DFT results

GGA-PBEsol gives WVO4 [Cmmm, no. 65] (-1% [100] uniaxial strain) a density of states within about 0.4 eV of the Fermi energy of 0.545 states/eV per atom, a largest on-site spin moment of 1.184 μ_B, an E_strain of 1.882 meV per atom and a uniaxial stress (+ tensile, − compressive) of -5.337 GPa.

When InGa3N4 (alloy, P63mc) is measured, the band gap is 2.55 eV (film, 105 nm, 295 K, optical transmission). PBE+D3(BJ) gives InGa3N4 [P3m1, no. 156] (-3% [0001] uniaxial strain) a computed E_gap of 1.03 eV.

GGA-PBE gives PtFe [Pm-3m, no. 221] (remark: not the ground state) a density of states within about 0.2 eV of the Fermi energy of 1.340 states/eV per atom, a Fermi-surface average of v_F of 3.080 10⁵ m/s, a spin polarization ratio near the Fermi energy of -81.29 %, a second-order elastic constant C11 of 114.2 GPa, a second-order elastic constant C12 of 229.0 GPa and a second-order elastic constant C44 of 78.87 GPa.

GGA-PBE gives ScNbH2 [Pmmm, no. 47] ((100) plane strained biaxially by +3.6%) a volume per atom of 12.3 A^3/atom.

B3LYP predicts that rock-salt CaS [Fm-3m, no. 225] (+2% strain along the [001] axis, no transverse cell relaxation) (remark: doubtful: it includes the strain energy of another functional's geometry) has an E_strain of 0.323 meV per atom.

GGA-PBE gives InGa2AlSb4 [Cm] (at 1.5 GPa) a volume per atom of 30.5 A^3/atom.

PET-MAD-S 1.6 (machine-learned potential) gives In4S3Se3 [R32, no. 155] a second-order elastic constant C44 of 16.58 GPa, a Hill-averaged Poisson ratio of 0.364, a v_L (polycrystal) of 4.293 km s⁻¹, an isotropic aggregate V_S of 1.986 km s⁻¹ and a θ_D from elastic constants of 230.9 K.

GGA-PBEsol gives HfWO5 [I4mm] (remark: doubtful) a hole eff. mass (directional harmonic avg.) of 1.552 m0.

WC predicts that CdZn2P2 [P-42m] has a ΔH_f of 0.10 eV atom⁻¹.

When Zn2SnO4 (Fd-3m) is measured, the electron mass is 0.23 m_e. GGA-PBEsol predicts that Zn2SnO4 [Pbam, no. 55] has an average electron effective mass of 0.17 m0.

PET-OMAD-S+D3(BJ) (machine-learned potential) gives SnSiC2 [P63mc, no. 186] a ΔH_f of 0.36 eV atom⁻¹.

SevenNet-l3i5 (machine-learned potential) gives InNaO [P4/mmm, no. 123] a volume per atom of 16.5 A^3/atom.

LDA (VWN) predicts that WCoNi2 [Pmmm] (remark: not the ground state) has a net magnetic moment μ of 0.00 μB per atom.

PBE0 gives Mg2PBr [R3m, no. 160] a computed E_gap of 1.86 eV.

DFT-LDA gives InGaP2 [P3m1, no. 156] (+1.6% strain along the [0001] axis, no transverse cell relaxation) an average distance from each atom to its closest neighbor of 2.417 Å, a shortest P–neighbor distance in the first coordination shell of 2.360 Å and a longest P–neighbour distance in the first coordination sphere of 2.553 Å.

DFT-LDA predicts that Sn2C3Si3 [P3m1, no. 156] has a ΔH_f of 0.36 eV atom⁻¹.